{"formula": "rhombohedral B2AsSb", "sg": "R3m", "xc": "PET-OMAD-S (machine-learned potential)", "elastic modulus C44 [GPa]": 75.66, "ν_VRH": 0.207, "Vickers hardness H_V from an empirical formula [GPa]": 12.47, "longitudinal sound velocity v_l (polycrystalline) [km/s]": 6.222, "transverse wave speed c_T in a polycrystalline solid [km/s]": 3.783, "Debye temperature derived from elastic moduli [K]": 496.9}
{"formula": "rhombohedral Cd6SeTe5", "sg": "R3", "xc": "MACE-MPA-0+D3(BJ) (machine-learned potential)", "elastic modulus C44 [GPa]": 9.03, "ν_VRH": 0.370, "longitudinal sound velocity v_l (polycrystalline) [km/s]": 3.079, "transverse wave speed c_T in a polycrystalline solid [km/s]": 1.396, "Debye temperature derived from elastic moduli [K]": 144.8}
{"formula": "trigonal copper indium diselenide", "sg": "P3m1", "xc": "LDA", "elastic modulus C44 [GPa]": 13.68, "ν_VRH": 0.361, "longitudinal sound velocity v_l (polycrystalline) [km/s]": 3.927, "transverse wave speed c_T in a polycrystalline solid [km/s]": 1.833, "Debye temperature derived from elastic moduli [K]": 214.2, "measured": "CuInSe2 (I-42d): Poisson's ratio = 0.35 (polycrystal, 295 K, from pulse-echo speeds of sound), longitudinal speed of sound = 4.143 km/s (polycrystal, 295 K, ultrasonic pulse-echo); CuInSe2 (chalcopyrite, I-42d): Debye temperature = 221.9 K; CuInSe2 (diamond-like, I-42d): transverse speed of sound = 2.1 km/s (literature experiment)"}
{"formula": "trigonal HgZn3S2Te2", "sg": "P3m1", "xc": "SevenNet-l3i5 (machine-learned potential)", "elastic modulus C44 [GPa]": 12.76, "ν_VRH": 0.365, "longitudinal sound velocity v_l (polycrystalline) [km/s]": 3.385, "transverse wave speed c_T in a polycrystalline solid [km/s]": 1.563, "Debye temperature derived from elastic moduli [K]": 175.7}
{"formula": "trigonal In2GaAlSb4", "sg": "P3m1", "xc": "PET-OMAD-S (machine-learned potential)", "elastic modulus C44 [GPa]": 19.25, "ν_VRH": 0.289, "Vickers hardness H_V from an empirical formula [GPa]": 3.308, "longitudinal sound velocity v_l (polycrystalline) [km/s]": 3.723, "transverse wave speed c_T in a polycrystalline solid [km/s]": 2.026, "Debye temperature derived from elastic moduli [K]": 212.8}
{"formula": "hexagonal Ti3AuN", "sg": "P63/mmc", "xc": "PET-OMat-S (machine-learned potential)", "elastic modulus C44 [GPa]": 43.66, "ν_VRH": 0.311, "longitudinal sound velocity v_l (polycrystalline) [km/s]": 5.375, "transverse wave speed c_T in a polycrystalline solid [km/s]": 2.813, "Debye temperature derived from elastic moduli [K]": 386.9}
{"formula": "tetragonal Sc2Au2CdCu", "sg": "I4/mmm", "xc": "PET-MAD-S 1.6 (machine-learned potential)", "elastic modulus C44 [GPa]": 38.56, "ν_VRH": 0.341, "longitudinal sound velocity v_l (polycrystalline) [km/s]": 3.845, "transverse wave speed c_T in a polycrystalline solid [km/s]": 1.890, "Debye temperature derived from elastic moduli [K]": 240.2}
{"formula": "tetragonal Ag2HgGeTe4", "sg": "I-42m", "xc": "PET-OMat-S+D3(BJ) (machine-learned potential)", "elastic modulus C44 [GPa]": 17.80, "ν_VRH": 0.377, "longitudinal sound velocity v_l (polycrystalline) [km/s]": 3.017, "transverse wave speed c_T in a polycrystalline solid [km/s]": 1.340, "Debye temperature derived from elastic moduli [K]": 142.2}
{"formula": "cubic Mn4Pt4BiSb3", "sg": "P-43m", "xc": "PBEsol", "elastic modulus C44 [GPa]": 37.00, "largest atomic spin magnetic moment [Bohr magnetons]": 3.938, "ν_VRH": 0.390, "longitudinal sound velocity v_l (polycrystalline) [km/s]": 3.790, "transverse wave speed c_T in a polycrystalline solid [km/s]": 1.611, "Debye temperature derived from elastic moduli [K]": 200.7}
{"formula": "BaAl2PbO6", "sg": "R-3", "xc": "MACE-MPA-0 (machine-learned potential)", "elastic modulus C44 [GPa]": 17.70, "ν_VRH": 0.326, "longitudinal sound velocity v_l (polycrystalline) [km/s]": 5.305, "transverse wave speed c_T in a polycrystalline solid [km/s]": 2.695, "Debye temperature derived from elastic moduli [K]": 361.4}
{"formula": "LaHf2Ni", "sg": "P4/mmm", "xc": "PET-OMat-S (machine-learned potential)", "elastic modulus C44 [GPa]": 28.91, "ν_VRH": 0.315, "longitudinal sound velocity v_l (polycrystalline) [km/s]": 3.299, "transverse wave speed c_T in a polycrystalline solid [km/s]": 1.714, "Debye temperature derived from elastic moduli [K]": 205.4}
{"formula": "tetragonal AgGa2AsSe2", "sg": "I-4m2", "xc": "PET-OMat-S (machine-learned potential)", "elastic modulus C44 [GPa]": 27.68, "ν_VRH": 0.309, "longitudinal sound velocity v_l (polycrystalline) [km/s]": 3.961, "transverse wave speed c_T in a polycrystalline solid [km/s]": 2.081, "Debye temperature derived from elastic moduli [K]": 236.2}
{"formula": "hexagonal Ti6SnSb2", "sg": "P-62m", "xc": "SevenNet-l3i5 (machine-learned potential)", "remark": "doubtful: it relaxed to a cell whose proportions differ from the given one's by over 8%", "elastic modulus C44 [GPa]": 48.82, "ν_VRH": 0.424, "longitudinal sound velocity v_l (polycrystalline) [km/s]": 4.720, "transverse wave speed c_T in a polycrystalline solid [km/s]": 1.713, "Debye temperature derived from elastic moduli [K]": 217.8}
{"formula": "K2MgPbTe4", "sg": "I-42m", "xc": "PET-OMAD-S (machine-learned potential)", "elastic modulus C44 [GPa]": 6.94, "ν_VRH": 0.286, "longitudinal sound velocity v_l (polycrystalline) [km/s]": 2.356, "transverse wave speed c_T in a polycrystalline solid [km/s]": 1.290, "Debye temperature derived from elastic moduli [K]": 133.2}
{"formula": "tetragonal HfMo3", "sg": "P4/mmm", "xc": "PET-OMAD-S (machine-learned potential)", "elastic modulus C44 [GPa]": 47.51, "ν_VRH": 0.366, "longitudinal sound velocity v_l (polycrystalline) [km/s]": 4.864, "transverse wave speed c_T in a polycrystalline solid [km/s]": 2.238, "Debye temperature derived from elastic moduli [K]": 295.9}
{"formula": "trigonal SrInO6I", "sg": "P312", "xc": "PET-MAD-S 1.6 (machine-learned potential)", "elastic modulus C44 [GPa]": 35.19, "ν_VRH": 0.297, "longitudinal sound velocity v_l (polycrystalline) [km/s]": 5.145, "transverse wave speed c_T in a polycrystalline solid [km/s]": 2.763, "Debye temperature derived from elastic moduli [K]": 373.4}
{"formula": "cubic MgRhSb", "sg": "F-43m", "xc": "PBEsol", "elastic modulus C44 [GPa]": 35.05, "ν_VRH": 0.353, "longitudinal sound velocity v_l (polycrystalline) [km/s]": 4.675, "transverse wave speed c_T in a polycrystalline solid [km/s]": 2.229, "Debye temperature derived from elastic moduli [K]": 276.6}
{"formula": "RbAgSiF6", "sg": "P312", "xc": "PET-MAD-S 1.6 (machine-learned potential)", "elastic modulus C44 [GPa]": 11.75, "ν_VRH": 0.379, "longitudinal sound velocity v_l (polycrystalline) [km/s]": 3.233, "transverse wave speed c_T in a polycrystalline solid [km/s]": 1.429, "Debye temperature derived from elastic moduli [K]": 185.9}
{"formula": "tetragonal ScZrTi2P2", "sg": "I4mm", "xc": "PET-OMat-S (machine-learned potential)", "elastic modulus C44 [GPa]": 96.52, "ν_VRH": 0.232, "longitudinal sound velocity v_l (polycrystalline) [km/s]": 7.094, "transverse wave speed c_T in a polycrystalline solid [km/s]": 4.194, "Debye temperature derived from elastic moduli [K]": 543.1}
{"formula": "hexagonal Ta3Ru2In3", "sg": "P-62m", "xc": "PET-MAD-S 1.6 (machine-learned potential)", "elastic modulus C44 [GPa]": 59.34, "ν_VRH": 0.328, "longitudinal sound velocity v_l (polycrystalline) [km/s]": 4.357, "transverse wave speed c_T in a polycrystalline solid [km/s]": 2.206, "Debye temperature derived from elastic moduli [K]": 280.6}
{"formula": "cubic RhSn2", "sg": "Fm-3m", "xc": "HISS", "elastic modulus C44 [GPa]": 31.97, "ν_VRH": 0.375, "longitudinal sound velocity v_l (polycrystalline) [km/s]": 4.325, "transverse wave speed c_T in a polycrystalline solid [km/s]": 1.935, "Debye temperature derived from elastic moduli [K]": 236.7}
{"formula": "Co2AgAl", "sg": "P3m1", "xc": "SevenNet-l3i5 (machine-learned potential)", "elastic modulus C44 [GPa]": 36.20, "ν_VRH": 0.400, "longitudinal sound velocity v_l (polycrystalline) [km/s]": 5.516, "transverse wave speed c_T in a polycrystalline solid [km/s]": 2.254, "Debye temperature derived from elastic moduli [K]": 316.5}
{"formula": "rhombohedral ordered Ba0.5Sr0.5Te", "sg": "R3m", "xc": "MACE-MPA-0 (machine-learned potential)", "elastic modulus C44 [GPa]": 19.97, "ν_VRH": 0.246, "longitudinal sound velocity v_l (polycrystalline) [km/s]": 3.392, "transverse wave speed c_T in a polycrystalline solid [km/s]": 1.968, "Debye temperature derived from elastic moduli [K]": 188.0}
{"formula": "tetragonal TiPt4Al3", "sg": "P4/mmm", "xc": "PET-OMat-S (machine-learned potential)", "elastic modulus C44 [GPa]": 60.41, "ν_VRH": 0.380, "longitudinal sound velocity v_l (polycrystalline) [km/s]": 4.415, "transverse wave speed c_T in a polycrystalline solid [km/s]": 1.941, "Debye temperature derived from elastic moduli [K]": 263.9}